Computed values

| Compound | Symmetry | System | Method | Remark | Result | experiment |
|---|---|---|---|---|---|---|
| ScInS2 | R-3m | - | SCAN0 | - | theoretical widest gap near the Fermi level 1.682 eV; theoretical gap between filled and empty levels 1.682 eV | - |
| tetragonal Ba3SiO5 | I4/mcm, tetragonal | - | GW (G0W0 from HSE06) | - | theoretical widest gap near the Fermi level 5.592 eV; theoretical gap between filled and empty levels 5.592 eV | - |
| tetragonal ordered CdS0.25Se0.5Te0.25 | I-42m, tetragonal | point defect Br_Se, sublattice concentration 1/8 | HSE06 hybrid DFT | - | theoretical widest gap near the Fermi level 1.429 eV; theoretical gap between filled and empty levels 0.000 eV | - |
| alpha-Cs2CdI4 | P21/m | neutral I vacancy (5-fold site), 28-atom cell | HSE06 hybrid DFT | - | theoretical widest gap near the Fermi level 2.675 eV; largest spin moment on one atom 0.214 μB | - |
| trigonal ordered Sc0.125In0.375Al0.5N | P3m1, trigonal | - | DFT-LDA | - | theoretical widest gap near the Fermi level 0.875 eV; theoretical gap between filled and empty levels 0.875 eV | - |
| trigonal ordered Mg0.25Hg0.5Zn0.25S | P3m1, trigonal | point defect Cu_Hg (site 2 of 2), sublattice concentration 1/8 | r2SCAN+D3(BJ) | doubtful: the moment doesn't fit the electron count, so bands are partly filled on this k-mesh | theoretical widest gap near the Fermi level 0.769 eV; theoretical gap between filled and empty levels 0.000 eV | - |
| In4AlSb5 | I-4 | Cd substituting for Al, 1 in 4 | HSE06 hybrid DFT | doubtful: the k-mesh, or the interpolation on it, may be too coarse | theoretical widest gap near the Fermi level 0.553 eV | - |
| Cu2ZnSiS4 | Pmn21 | I substituting for S (site 2 of 3), 1 in 16 | HSE06 hybrid DFT | - | theoretical widest gap near the Fermi level 1.358 eV; theoretical gap between filled and empty levels 0.818 eV; net spin moment of the cell 1 μB; largest spin moment on one atom 0.250 μB | undoped Cu2ZnSiS4 (orthorhombic wurtz-stannite, Pmn21): optical gap 3.25 eV (optical band edge) |
| InSbSe | - | Pb substituting for Sb (site 2 of 2) in a sheet, 1 in 12 | DFT (PBEsol) | - | theoretical widest gap near the Fermi level 0.906 eV; theoretical gap between filled and empty levels 0.145 eV | - |
| monoclinic CsH6AsC2Se2 | C2/c, monoclinic | - | HSEsol | - | theoretical widest gap near the Fermi level 3.401 eV; theoretical gap between filled and empty levels 3.401 eV | - |
| rhombohedral MgY2HfO6 | R3, rhombohedral | point defect Y_Hf⁰, 40-atom host supercell | HSE06 hybrid DFT | - | theoretical widest gap near the Fermi level 5.834 eV; theoretical gap between filled and empty levels 0.341 eV; net spin moment of the cell 1 μB; largest spin moment on one atom 0.235 μB | - |
| orthorhombic In3Ga4P6As | Imm2, orthorhombic | point defect Se_P (site 3 of 6), sublattice concentration 1/12 | TM | - | theoretical widest gap near the Fermi level 0.747 eV; theoretical gap between filled and empty levels 0.000 eV | - |
| triclinic Cs2Hg3Ge2S8 | P-1, triclinic | point defect H_i⁰, 30-atom host supercell | HSE06 hybrid DFT | - | theoretical widest gap near the Fermi level 2.552 eV; theoretical gap between filled and empty levels 0.000 eV | - |
| rhombohedral YCu3Se3 | R-3, rhombohedral | point defect Mg_Cu, sublattice concentration 1/12 | DD-r2SCANH | doubtful | theoretical widest gap near the Fermi level 1.709 eV; net spin moment of the cell 0.250 μB; largest spin moment on one atom 0.048 μB | undoped YCu3Se3 (trigonal, P-3): band gap 0.88 eV (thermal gap from conductivity) |
| W2MoS4Te2 | - | point defect V_S⁰ (site 4 of 4) in a sheet, 27-atom host supercell | HSEsol | - | theoretical widest gap near the Fermi level 1.060 eV; theoretical gap between filled and empty levels 1.060 eV | - |
| tetragonal BeCu2I4 | I-42m, tetragonal | - | HSE06 hybrid DFT | - | theoretical widest gap near the Fermi level 3.719 eV; theoretical gap between filled and empty levels 3.719 eV | - |
| monoclinic Cu2ZnGeS3Te | Cm, monoclinic | - | HSE06 hybrid DFT | - | theoretical widest gap near the Fermi level 1.136 eV; theoretical gap between filled and empty levels 1.136 eV | - |
| trigonal ordered In0.875Ga0.125Se0.625S0.375 | P3m1, trigonal | - | HSE06+D3(BJ) | - | theoretical widest gap near the Fermi level 1.154 eV; theoretical gap between filled and empty levels 1.154 eV | - |
| Ga8As7Sb | P3m1 | Al substituting for Ga (site 8 of 8), 12.5% Al | B3LYP | - | theoretical widest gap near the Fermi level 0.568 eV; theoretical gap between filled and empty levels 0.568 eV | - |
| triclinic Cs3Ca3SeI8 | P1, triclinic | closely spaced impurity pair | r2SCANh | - | theoretical widest gap near the Fermi level 2.925 eV; theoretical gap between filled and empty levels 2.925 eV | - |
| SiGe3C4 | Cm | - | DFT-LDA | - | theoretical widest gap near the Fermi level 2.231 eV; theoretical gap between filled and empty levels 2.231 eV | - |
| rhombohedral Ba2AgO6I | R-3, rhombohedral | point defect Br_I, sublattice concentration 1/4 | HSE06 hybrid DFT | doubtful | theoretical widest gap near the Fermi level 1.400 eV | - |
| rhombohedral SrSnO3 | R-3c, rhombohedral | - | HSE06 hybrid DFT | - | theoretical widest gap near the Fermi level 3.491 eV; theoretical gap between filled and empty levels 3.491 eV | SrSnO3 (Pnma): band gap 3.9 eV (powder, 295 K, UV-Vis-NIR reflectance) |
| trigonal SrSiV2O8 | P-3, trigonal | - | DFT (PBEsol) | - | theoretical widest gap near the Fermi level 2.993 eV; theoretical gap between filled and empty levels 2.993 eV | - |